{"formula": "Sn3CGe2", "sg": "I-4m2", "case": "+2.25% (001) biaxial strain, out-of-plane dimension fixed", "xc": "GGA-PBE", "D(E) averaged from about 0.2 eV below to about 0.2 eV above EF [states/eV per atom]": 0.198, "strain energy [meV atom⁻¹]": 9.776, "mean biaxial stress (tension positive) [GPa]": 2.732}
{"formula": "Cs2AgSbBr6 double perovskite", "sg": "Fm-3m", "case": "-3% (001) biaxial strain, out-of-plane dimension fixed", "xc": "r²SCAN", "strain energy [meV atom⁻¹]": 14.31, "mean biaxial stress (tension positive) [GPa]": -2.317}
{"formula": "Pd-Ni compound Pd2Ni5", "sg": "C2/m", "case": "FM spin arrangement", "xc": "GGA-PBEsol", "total magnetic moment per atom [μ_B/atom]": 0.57}
{"formula": "ordered Mg0.5Hg0.5S", "sg": "R3m", "case": "uniaxial ε_[11-20] = -2.4%, ε⊥ = 0", "xc": "PET-MAD-S 1.6 (machine-learned potential)", "lowest q = 0 optical phonon frequency ν_opt (minus sign if imaginary) [cm-1]": 43.95}
{"formula": "ordered Hf0.5Ti0.5O2", "sg": "I-4m2", "xc": "PET-OMat-S (machine-learned potential)", "mean atomic volume [A^3/atom]": 12.9}
{"formula": "PbGe3S4", "sg": "Pm", "case": "in the PbGe3Se4 lattice", "xc": "rev-vdW-DF2", "electron effective mass [m_0]": 0.38}
{"formula": "CdSiO3", "sg": "C2/m", "xc": "r²SCAN", "average distance from the Si site to its 6 nearest neighbors [Å]": 1.837}
{"formula": "Mn-Fe-Co-Ni compound MnFeCo3Ni3", "sg": "P4mm", "case": "under uniaxial strain of +4.5% in the [001] direction", "xc": "WC", "D(E) averaged from about 0.2 eV below to about 0.2 eV above EF [states/eV per atom]": 1.254, "spin polarisation of the electronic states near the Fermi level [%]": -1.82, "largest atomic spin magnetic moment [Bohr magnetons]": 2.670}
{"formula": "1T-SnSe2", "case": "under uniaxial strain of +1.5% in the [1-100] direction", "xc": "MACE-MPA-0+D3(BJ) (machine-learned potential)", "mean atomic volume [A^3/atom]": 25.9, "measured": "unstrained SnSe2 (P-3m1): volume 25.73 Å³/atom (diffraction)"}
{"formula": "GeSb2Se4", "sg": "I-4m2", "case": "at 2 gigapascals", "xc": "DFT-LDA", "a [Å]": 5.555, "lattice parameter c [Å]": 10.92, "D_calc [g/cc]": 6.230, "mean NN distance [Å]": 2.735, "minimum distance from Se to its nearest neighbors [Å]": 2.677, "longest Se–neighbour distance in the first coordination sphere [Å]": 2.817}
{"formula": "Mn-Pt-Ni compound MnPtNi2", "sg": "P2/m", "xc": "SevenNet-0 (machine-learned potential)", "remark": "without LO-TO splitting", "highest Γ-point phonon frequency [cm-1]": 258}
{"formula": "HfTa2S5Se", "sg": "P3m1", "xc": "DFT-LDA", "D(E) averaged from about 0.2 eV below to about 0.2 eV above EF [states/eV per atom]": 0.440}
{"formula": "Sc6BN7", "sg": "C2/m", "xc": "GGA-PBEsol", "average distance from the B site to its 6 nearest neighbors [Å]": 2.089}
{"formula": "ordered CdS0.5Se0.25Te0.25", "sg": "R3m", "xc": "GGA-PBEsol", "formation energy [eV per atom]": -0.51}
{"formula": "cesium barium antimonide (CsBaSb4)", "sg": "Pm", "case": "under biaxial strain of +0.5% in the (100) plane", "xc": "GGA-PBE", "mean atomic volume [A^3/atom]": 41.4}
{"formula": "rubidium potassium bromide (RbK5Br6)", "sg": "C2/m", "xc": "GGA-PBEsol", "lowest q = 0 optical phonon frequency ν_opt (minus sign if imaginary) [cm-1]": 54.33}
{"formula": "Mo5Ge3", "sg": "I4/mcm", "case": "-0.8% biaxial strain in the (001) plane", "xc": "GGA-PBE", "a [Å]": 9.813, "lattice parameter c [Å]": 5.026, "D_calc [g/cc]": 9.575, "mean NN distance [Å]": 2.562, "minimum distance from Ge to its nearest neighbors [Å]": 2.513, "longest Ge–neighbour distance in the first coordination sphere [Å]": 2.851, "measured": "unstrained Mo5Ge3 (W5Si3 type, I4/mcm): a = 9.837, c = 4.973 Å"}
{"formula": "Ni2PClBr2", "case": "two-dimensional (2D) nanosheet, +3% in-plane uniaxial strain perpendicular to the shortest lattice vector", "xc": "GGA-PBEsol", "remark": "doubtful", "workfunction [eV]": 5.58}
{"formula": "ZrMo3C2N2", "sg": "P-3m1", "case": "+3% biaxial strain in the (11-20) plane", "xc": "r²SCAN", "D(E) averaged from about 0.2 eV below to about 0.2 eV above EF [states/eV per atom]": 0.385, "strain energy [meV atom⁻¹]": 35.79, "mean biaxial stress (tension positive) [GPa]": 17.04}
{"formula": "ordered Sn0.5Ge0.5", "sg": "Pmm2", "case": "under uniaxial strain of -1% in the [010] direction", "xc": "GGA-PBE", "strain energy [meV atom⁻¹]": 0.703, "stress along the uniaxial loading direction (positive for tension) [GPa]": -0.729}
{"formula": "6H-SiC", "case": "under biaxial strain of +3% in the (0001) plane", "xc": "GFN1-xTB (tight binding)", "mean atomic volume [A^3/atom]": 11.9, "measured": "unstrained SiC (6-layer polytype, P63mc): volume 10.36 Å³/atom (diffraction)"}
{"formula": "Ti4S5Se3", "sg": "P3m1", "case": "P3m1 order with 30% unlike pairs", "xc": "PET-MAD-S 1.6 (machine-learned potential)", "remark": "doubtful: it includes the strain energy of another functional's geometry", "relative energy vs. the P3m1 ordering with 25% heteroatomic pairs [meV atom⁻¹]": -5.433}
{"formula": "InTaS2Se2", "sg": "Pm", "xc": "DFT-LDA", "mean atomic volume [A^3/atom]": 22.4}
{"formula": "ordered Sb2Se1.5S1.5", "sg": "Pmn2_1", "case": "under biaxial strain of -2.4% in the (010) plane", "xc": "PBE+D3(BJ)", "calculated direct gap Eg,dir [eV]": 0.875, "measured": "Sb2Se1.5S1.5 (alloy, Pnma): band gap 1.33 eV (nanostructure, optical absorption)"}